Y<sub>4</sub>TaN<sub>5</sub> (space group I4)
functional: HSEsol
density of states within about 0.2 eV of the Fermi level: 0.202 states/eV per atom

TiNbSi<sub>4</sub> (space group F222), (110) surface, slab thickness = 8.3 Å
functional: GGA-PBEsol
surface energy: 2.66 J/m²

Br<sub>4</sub>I<sub>3</sub>Cl (space group Imm2)
functional: HSE06+D3(BJ)
calculated band gap: 2.06 eV

YRuSn<sub>3</sub> (space group I4mm)
functional: r²SCAN+SOC
remark: doubtful: it includes the strain energy of another functional's geometry
formation energy: -0.34 eV per atom

InGa<sub>2</sub>PAs<sub>2</sub> (space group P3m1), neutral missing As atom (next to 4 In), pure-element reservoirs, 36-atom supercell
functional: r²SCAN+D4
formation energy: 1.99 eV

Hf6PtSe2 (space group P-62m)
functional: GGA-PBEsol
density of states within about 0.2 eV of the Fermi level: 0.496 states/eV per atom
shear modulus (Hill average): 60.29 GPa
Young's modulus (Hill average): 158.6 GPa
elastic constant C11: 218.6 GPa
elastic constant C12: 99.27 GPa
elastic constant C13: 112.5 GPa

Sc5Ge3 (space group P63/mcm), Sn substituting for Ge, 1 in 12
functional: GGA-PBEsol
density of states within about 0.4 eV of the Fermi level: 0.677 states/eV per atom

Ba<sub>2</sub>ZnAl (space group R3m)
functional: PET-MAD-S 1.6 (machine-learned potential)
elastic constant C44: 2.19 GPa
Poisson's ratio (Hill average): 0.234
longitudinal speed of sound in a polycrystal: 2.232 km/s
transverse speed of sound in a polycrystal: 1.315 km/s
elastic Debye temperature: 124.6 K

scheelite ScVO<sub>4</sub>
functional: HSE
calculated widest gap near the Fermi level: 3.978 eV
calculated gap between filled and empty levels: 3.978 eV
experiment: ScVO4 (I41/amd): optical gap = 3.49 eV (77 K, lowest band of the luminescence excitation spectrum)

HfTi<sub>4</sub>C<sub>5</sub> (space group C2/m), (110) surface, slab thickness = 8.8 Å
functional: PET-OMat-S (machine-learned potential)
surface energy: 3.30 J/m²

TaSi<sub>2</sub>C<sub>3</sub> (space group Cmc2<sub>1</sub>)
functional: GGA-PBEsol
bulk modulus: 217 GPa

Pd<sub>6</sub>Au<sub>5</sub>In (space group Immm)
functional: PET-OMat-S (machine-learned potential)
remark: without LO-TO splitting
highest zone-center phonon frequency: 178 cm⁻¹

BaUSi<sub>2</sub>O<sub>8</sub> (space group Cmcm), substitutional Sb impurity at the Si site, on 1 of 4 sublattice sites
functional: DSH
remark: doubtful
calculated widest gap near the Fermi level: 3.647 eV

hollandite-type MnO<sub>2</sub>, (110) surface, slab thickness = 6.9 Å
functional: r²SCAN
remark: not the ground state
electron affinity: 7.07 eV
experiment: MnO2 (β, P42/mnm): electron affinity = 5.29 eV (pyrolytic, n-type, high vacuum after heat treatment)

Sc<sub>2</sub>AsO (space group R-3m), substitutional Cl impurity at the O site, doped with 25% chlorine
functional: GGA-PBEsol
density of states within about 0.4 eV of the Fermi level: 0.384 states/eV per atom

BaBePH (space group P3m1), Cu substituting for Be, 1 in 9
functional: HSE
remark: doubtful
net spin moment of the cell: 1 μB
largest spin moment on one atom: 0.243 μB